Compound	Space group	Theory	Theoretical band gap [eV]	lab value
Bi1 O3 Y1	R-3, No. 148	G0W0 with spin-orbit coupling	5.01	Bi1 O3 Y1 (defective fluorite-type cubic, Fm-3m): smallest direct gap = 3.6 eV (film, spectroscopic ellipsometry and optical transmission)